Computed values

intermetallic Pd2Co3 [C2/m, No. 12] | GGA-PBE | electronic DOS in a window of about ±0.4 eV centered on the Fermi energy 1.035 states/eV per atom | spin polarisation of the electronic states near the Fermi level -68.24 % | maximum local spin moment 1.962 Bohr magnetons
GeSiC2 [P3m1], neutral C vacancy (next to 4 Ge), 32-atom cell | HSE06 (remark: doubtful) | total spin moment per cell 0.500 Bohr magnetons | maximum local spin moment 0.144 Bohr magnetons
Hf2S2SeTe [Pm, No. 6] | rev-vdW-DF2 | E_form -1.39 eV/atom
α-Ti(11-20) slab [P63/mmc, No. 194], 8.7-Å-thick slab | GGA-PBEsol | average distance from each atom to its closest neighbor 2.729 Å | film thickness (nucleus to nucleus) 7.028 Å | shortest interatomic distance 2.700 Å
yttrium scandium indium nitride (YSc2InN4) [P2/m, No. 10] | GGA-PBEsol | Voigt–Reuss–Hill shear modulus 125.2 GPa | aggregate Young's modulus Y (VRH) 308.1 GPa | Poisson's ratio νH in the Hill approximation 0.230
RhSi, (010) film, about 9 Å thick | GGA-PBEsol | electronic DOS in a window of about ±0.2 eV centered on the Fermi energy 0.307 states/eV per atom
scheelite-type GeHfO4(001) slab, 8.0-Å-thick slab | GGA-PBEsol | CBM depth below vacuum 3.99 eV
SSeW, neutral vacant W site (VW) in a sheet, 36-atom supercell | GGA-PBEsol | computed max. energy gap near EF 0.814 eV | computed occupied-unoccupied gap 0.143 eV
TlAs [F-43m], (110) surface, 9.0 Å film | GGA-PBE | surface energy per unit area 0.29 J/m2
2H-WS2 [P63/mmc], Ga substituting for W, under +4.5% of biaxial strain in the (0001) plane, 1 in 8 | r²SCAN | computed occupied-unoccupied gap 0.000 eV
MoSTe [Cm, No. 8], 2D sheet, layer number N = 1 | LDA | CBM depth below vacuum 4.19 eV
nickel zirconium fluoride (NiZrF6) [Fm-3m, No. 225], substitutional Cr impurity at the Ni site (CrNi), substituted fraction x = 1/4 | GGA-PBE | lattice constant a 8.115 Å | avg. dopant–NN distance (6 neighbors) 2.003 Å | per-atom volume change ΔV/V0 1.434 %
MoS2Te2W [P-6m2, No. 187], neutral vacant Te site (VTe), 24-atom supercell | PBE+D3(BJ) | average displacement of first-nearest-neighbor atoms away from the defect site -0.092 Å | largest host-atom relaxation distance 0.127 Å
AlAsGa2P2(11-20) slab [P3m1, No. 156], 3.9-Å-thick slab | GGA-PBEsol | surface energy per unit area 0.67 J/m2
Br2Cs2I4Sn(110) slab [Imm2, No. 44], 13.7-Å-thick slab | GGA-PBE | CBM depth below vacuum 5.06 eV
magnesium tin oxide (MgSn5O6) [Pm, No. 6] | PBE+D3(BJ) | mean interlayer d-spacing 4.734 Å
CCsNS, film, in (100) orientation,, around 8 angstroms thick, outermost sulfur swapped out for oxygen | HSE06@PBE | ionization potential 6.07 eV
intermetallic LiAuSn [P63/mmc, No. 194] | GGA-PBE | computed bandgap 0.00 eV
manganese titanium tin oxide (Mn2TiSnO6) [R3, No. 146], substitutional In impurity at the Ti site (InTi), substituted fraction x = 1/4 | r²SCAN | computed max. energy gap near EF 1.163 eV | computed occupied-unoccupied gap 0.000 eV
Mo4S3Se5 [Cm, No. 8], 2D sheet, layer number N = 1 | PBE+D3(BJ) | reciprocal of the direction-averaged inverse hole effective mass 0.643 mₑ
intermetallic AuSn4 [Ccce, No. 68] | PBE+D3 | electronic DOS in a window of about ±0.2 eV centered on the Fermi energy 0.402 states/eV per atom
As3Ga2In2Sb [R3m, No. 160] | GGA-PBEsol | min. optical phonon freq. at Γ (imag. as negative) 36.09 1/cm
AlNi2O6Sb [R3, No. 146], substitutional Zn impurity at the Al site (ZnAl), substituted fraction x = 1/4 | GGA-PBE | computed max. energy gap near EF 0.841 eV | computed occupied-unoccupied gap 0.000 eV
Cd4Hg2SSe5 [Cm, No. 8], neutral vacant Cd site (VCd) (site 3 of 4), 36 atoms per supercell, pure elements as reference | GGA-PBE | formation energy 3.16 eV
AgInAsI [R3m], (11-20) surface, 4.3 Å film | GGA-PBE | ionization potential 5.27 eV
C16 RhZr2(101) slab, 8.4-Å-thick slab | PET-MAD-S 1.6 (machine-learned potential) | surface energy per unit area 1.87 J/m2
C3NTi8 [C222, No. 21] | GGA-PBE | electronic DOS in a window of about ±0.4 eV centered on the Fermi energy 0.667 states/eV per atom
CaF2-type NiSi2(110) slab, 3.8-Å-thick slab | GGA-PBE | surface energy per unit area 1.20 J/m2
intermetallic Al13Os4 [C2/m, No. 12], substitutional Ga impurity at the Al site (GaAl) (site 7 of 7), 7.69% Ga-doped | r²SCAN | lattice constant a 17.55 Å | b lattice parameter 4.217 Å | unit-cell parameter c 7.788 Å | avg. dopant–NN distance (12 neighbors) 2.741 Å | per-atom volume change ΔV/V0 0.070 %
zirconium titanium silicide (ZrTiSi4) [Amm2, No. 38], (010) surface plane, 3.6-Å-thick slab | GGA-PBEsol | surface energy per unit area 2.24 J/m2
tungsten molybdenum carbide (WMoC) [P21212, No. 18] | GGA-PBEsol | electronic DOS in a window of about ±0.4 eV centered on the Fermi energy 0.518 states/eV per atom
1T-PtTe2(10-10) slab, 10.5-Å-thick slab | GGA-PBEsol | computed bandgap 0.00 eV; vs measured: PtTe2 (1T monolayer, P-3m1): band gap = 0.51 eV (monolayer, film, scanning tunneling spectroscopy)